| Compound | Symmetry | experimental value | Functional | Remark | Result |
|---|---|---|---|---|---|
| SrIr2As2 (103) surface | I4/mmm, tetragonal | - | r2SCAN | - | work function 3.91 eV |
| Rb2FeTiO4 | I-4, tetragonal | - | r2SCAN+U | - | bulk modulus 56 GPa |
| ZnAlSbTe | R3m, rhombohedral | - | r2SCAN+rVV10 | - | formation energy -0.38 eV/atom |
| ZnThF6 | R-3m | - | HSE06, on the structure from r2SCAN, of the electrons alone, at long wavelengths | - | birefringence in HSE06 0.018; refractive index in HSE06 1.656 |
| Fe5O6 | P21/c, monoclinic | - | r2SCAN+U | - | theoretical height of the onset of absorption above the band gap 0.01 eV; birefringence at 589 nm 0.731; refractive index at 589 nm 2.37 |
| Ag3SbSe2S2 (120) surface | Pmn21, orthorhombic | - | r2SCAN+rVV10 | perhaps lowered by a distortion | surface energy 0.34 J/m2 |
| Ti5Pb3 | Cmcm | - | r2SCAN | - | spin polarisation of the current, negative for the minority spin 0.00 %; lowest plasma frequency of any direction 1.12 eV; highest plasma frequency of any direction 2.43 eV; resistivity times mean free path 35.1 10⁻¹⁶ Ω m²; resistivity times mean free path, along the best axis 18.3 10⁻¹⁶ Ω m²; resistivity times mean free path, along the worst axis 72.6 10⁻¹⁶ Ω m² |
| Ag3Hg2In | P2/c, monoclinic | - | r2SCAN | - | shear modulus 19 GPa; Young's modulus 52 GPa |
| CsTlBa2V2O8 (01-11) surface | P3, trigonal | - | r2SCAN | - | surface energy 0.33 J/m2 |
| La3Ac4Po8 | R-3m, rhombohedral | - | r2SCAN+rVV10 | - | magnetic moment 0.00 μB/atom |
| NaLi2Al3(N3)3N3 | Pmn21 | - | DD-r2SCANH | - | excess of the least direct gap over the band gap by DD-r2SCANH 0.23 eV |
| Cu2MgO4 | I41/amd, tetragonal | - | AMSET without the carriers' screening of phonons (r2SCAN's bands fitted to HSE06's, with spin-orbit coupling) | - | share of polar phonons in the pure crystal's scattering of electrons at 600 K 97 %; ratio of the best axis's peak power factor with electrons at 600 K by AMSET to the worst axis's at that doping 297.4; peak power factor with electrons at 600 K by AMSET along the best axis 23.7 μW/(cm K²); conductivity with 10¹⁹ electrons per cm³ at 600 K by AMSET 7 S/cm; mobility with 10¹⁹ electrons per cm³ at 600 K by AMSET 5 cm²/(V s) |
| Be9Sb2SiTe8 | Pmm2, orthorhombic | - | r2SCAN+rVV10 | - | volume 22.9 Å³/atom |
| LiW2O4Br5 | P-1 | - | r2SCAN+rVV10 | - | density 5.23 g/cm³; energy above competing phases 28 meV/atom; cohesive energy 4.66 eV/atom |
| Cu6As4S9 | P21, monoclinic | Cu6As4S9 (P1): formation enthalpy -434.7 kJ/mol (298 K, EMF with Cu+ solid electrolyte) | r2SCAN+rVV10 | - | formation energy -0.27 eV/atom |
| Na2SnGeBr6 (10-10) surface | R3, rhombohedral | - | r2SCAN+rVV10 | - | surface energy 0.22 J/m2 |